Calculated properties

r2SCAN predicts that FeRhPdSn in No. 119 has a calculated VBM–CBM gap of 0.0 eV.

r2SCAN+D4 predicts that C3H2N2Cl12 in P1 has a formation energy per atom of -0.2 eV atom⁻¹.

r2SCAN+rVV10 predicts that TiAsTe in No. 71 has a formation energy per atom of -0.8 eV atom⁻¹.

r2SCAN predicts that GeI2 in No. 92 has a formation energy per atom of -0.2 eV atom⁻¹. In the lab, GeI2 (P-3m1) shows a formation enthalpy of -92 kJ/mol (298 K).

r2SCAN predicts that CsPd2F5 in No. 74 has a largest atomic magnetic moment of 1.35 Bohr magnetons, a magnetization of 0.00 T and an energy gain of the FM state over the most stable alternative spin configuration of -26 meV per magnetic atom.

HSEsol gives Cs2BeAs2 in No. 15 a V/N of 31 Å³/atom.

r2SCAN+rVV10 predicts that Ni2TiS3 in No. 164 (remark: the magnetic order is undecided) has a largest atomic magnetic moment of 0.26 Bohr magnetons, a magnetization of 0.00 T, a spin polarization ratio at the Fermi energy (absolute value) of 0.0 % and an energy gain of the FM state over the most stable alternative spin configuration of -2 meV per magnetic atom.

HSE06 gives K2Si4S9 in No. 1 a calculated minimum vertical gap between the valence and conduction bands of 3.65 eV.

r2SCAN predicts that Li2SrGeO4 in No. 121 has a V/N of 12 Å³/atom.

r2SCAN predicts that Mg2SnS4 in No. 121 has a r2SCAN electronic dielectric constant of 4.25.

HSE06 predicts that ordered Cs0.5K0.5H in No. 156 has a calculated VBM–CBM gap of 3.8 eV.

HSE06 predicts that Ta2O4TeI in No. 8 has a calculated minimum vertical gap between the valence and conduction bands of 1.36 eV.

r2SCAN+rVV10 predicts that CrCl3 in C2/m has a D_calc of 2.96 g cm⁻³, an energy relative to competing phases of -301 meV/atom and a cohesive energy per atom of 3.51 eV atom⁻¹. Measurements on CrCl3 (phase not stated) find a density of 2.95 g/cm³ (X-ray) and a cohesive energy of 3.19 eV per atom (heats of formation).

r2SCAN gives Fe3AuN in No. 221 a largest atomic magnetic moment of 2.58 Bohr magnetons, a magnetization of 1.62 T, a spin polarization ratio at the Fermi energy (absolute value) of 71 % and an energy gain of the FM state over the most stable alternative spin configuration of 14 meV per magnetic atom.

r2SCAN gives ZrTaS3 in P6322 a shear modulus of 66 GPa and a Young's modulus E of 163 GPa.

r2SCAN predicts that Lu2MgSn2 in No. 139 has a net magnetic moment μ of 0.0 μB/atom.

r2SCAN gives NaW2O6 in P4/mmm a formation energy per atom of -2.3 eV atom⁻¹.

r2SCAN gives FeCr2O4 in Fd-3m a formation energy per atom of -2.1 eV atom⁻¹. In the lab, it shows a formation enthalpy of -1446 kJ/mol (298 K).

HSE06 predicts that CaTa4O11 in P6322 has a calculated minimum vertical gap between the valence and conduction bands of 5.23 eV, a calculated band gap in the presence of spin-orbit coupling of 4.95 eV, a D_calc of 7.61 g cm⁻³ and an energy relative to competing phases of -19 meV/atom. As measured, it has a band gap of 4.5 eV (optical transmission), a band gap of 4.4 eV (powder) and a density of 7.58 g/cm³ (directly measured density).

PBE gives MgMnNiGa in F-43m a formation energy per atom of -0.1 eV atom⁻¹.

r2SCAN gives ZrMoZn in No. 74 a D_calc of 8.05 g cm⁻³, an energy relative to competing phases of 101 meV/atom, a cohesive energy per atom of 4.42 eV atom⁻¹ and a D(E_F) of 0.87 per eV per atom.

r2SCAN+U+rVV10 gives K4MnCl6 in No. 229 a net magnetic moment μ of 0.0 μB/atom.

G0W0 with the Bethe-Salpeter equation (from r2SCAN) predicts that johachidolite CaAlB3O7 has a calculated G0W0+BSE optical gap of 8.01 eV, a lowest G₀W₀-BSE excitation energy at Q = 0 of 8.01 eV and a calculated excitonic binding energy entering the optical bandgap of 0.79 eV.

RPBE against the same mixture predicts that LaWO3N in No. 9 (compare: mixture) has a RPBE formation energy with respect to the mixture of competing phases of 9 meV/atom.